Simulation summary

compound	space group	case	functional	remark	theoretical E_gap [eV]	measured
Co3 Cr2 Ta6 V1	Immm	-	r²SCAN+rVV10	doubtful	0.00	-
Cu2 Ga1 S4 Sc1	I-4	-	HSE06 hybrid DFT	-	2.57	-
Ta2W2Ti	C2/m	-	HSE03+SOC	-	0.00	-
NbW	P4/nmm	-	r2SCAN meta-GGA	-	0.00	-
Al4 C1 O4	I-4	-	GGA-PBEsol	-	3.09	-
LuIrCoIn	Imm2	-	HSE06 hybrid DFT	-	0.00	-
ZrTe	P-6m2	+1.6% biaxial strain in the (10-10) plane	DFT-LDA	-	0.00	-
Cl3 F1 Rb1 Sb1	P1	-	HSE06 hybrid DFT	-	4.60	-
inverse spinel Zn2SnO4	Imma	-	BLYP	-	1.15	-
Nb1 P1 S1	Immm	-	DFT-LDA	-	0.00	band gap 0 eV (a metal, no gap)
Ga1 In1 P1 Sb1	P2221	-	revPBE0	-	1.07	-
Ca1 Cd1 Se2	R-3m	-	r2SCAN meta-GGA	-	2.20	-
BaLaCl5	C2/c	-	GW (G₀W₀@HSE06)	-	6.95	-
As2 In7 Sb5	R3m	-	revPBE0	-	0.40	-
Pt3 V1	Pm-3m	-1.5% uniaxial strain along [001]	r²SCAN+rVV10	-	0.00	-
Ba3 Se5 Ti1	I4/mcm	-	M06-2X	-	3.86	-
Cu1 In1 Sn1	F-43m	-	HSE12	-	0.00	-
LiAl2NbO6	R3	-	HSE06 hybrid DFT	-	5.18	-
B1 N1	Fmm2	-	GLLB-SC	-	6.02	B1 N1 (phase not stated): band gap 6.4 eV (300 K, indirect)
BiTeF	P63mc	+1% biaxial strain in the (0001) plane	GGA-PBEsol	-	0.95	-
Al2 Au2 Mg1 Sr1	P-3m1	-	HSEsol+SOC	-	0.00	-
As3 Mg4 Na1	R-3m	-	HSE06 hybrid DFT	-	1.58	-
LuSc3C2Cl4	Pm	-	HSE06+D3(BJ)	-	1.60	-
Ti5Mn3Ge4	C2/m	-	DFT-LDA	-	0.00	-